Computed values

Sr2NiSi3 [Pmm2]; HSE06; lowest q = 0 optical phonon frequency ν<sub>opt</sub> (minus sign if imaginary) 98.63 cm^-1
V<sub>4</sub>WRu [Cmmm], -2% biaxial strain in the (001) plane; r²SCAN; lowest q = 0 optical phonon frequency ν<sub>opt</sub> (minus sign if imaginary) 184.7 cm^-1
Zr<sub>2</sub>GeSi<sub>2</sub> [C2/c]; PBEsol (remark: without LO-TO splitting); highest phonon wavenumber at q = 0 (without LO–TO splitting) 350 cm^-1
monoclinic HfO<sub>2</sub> [P2<sub>1</sub>/c], -3.6% uniaxial strain along [100]; r²SCAN; atomic volume 11 Å^3/atom; vs experimental value: unstrained HfO2 (P21/c): volume 11.53 Å³/atom (diffraction)